Computed values

crystal	space group	functional	result	lab value
rhombohedral BaIn₂Ge₆As₂	R3̄m	r²SCAN	incompressibility 58 GPa	-
orthorhombic selenium dioxide	Cmce	r²SCAN+rVV10	average volume per atom 17.5 Å3/atom	SeO2 (P42/mbc): volume = 14.65 Å³/atom (173 K, diffraction)
tetragonal AlCr₂TiN₄	P4/mmm	r²SCAN	calculated energy band gap 0.00 eV	-
orthorhombic lithium peroxide	Immm	r²SCAN	net spin moment 0.00 Bohr magnetons per atom	-
monoclinic ordered Ga₁.₅Al₀.₅O₃	C2/c	r²SCAN	net spin moment 0.00 Bohr magnetons per atom	-
InTiO	Cmc21	r²SCAN	heat of formation -1.83 eV atom⁻¹	-
rhombohedral PbSn₆GeS₈	R3	optB88-vdW	net spin moment 0.00 Bohr magnetons per atom	-
BaCa2LaMnFeNb2O12	Cc	r²SCAN	average volume per atom 12.7 Å3/atom	-
orthorhombic SrNi₂C₂	Cmmm	r²SCAN	net spin moment 0.00 Bohr magnetons per atom	-
monoclinic BaSrCu₂S₃	P2₁	r²SCAN	calculated minimum direct energy gap 1.52 eV	-
LaPdSn	P-62m	r²SCAN	net spin moment 0.00 Bohr magnetons per atom	-
Li3Mg2Ni2IrO8	Cmm2	r²SCAN+U	average volume per atom 9.1 Å3/atom	-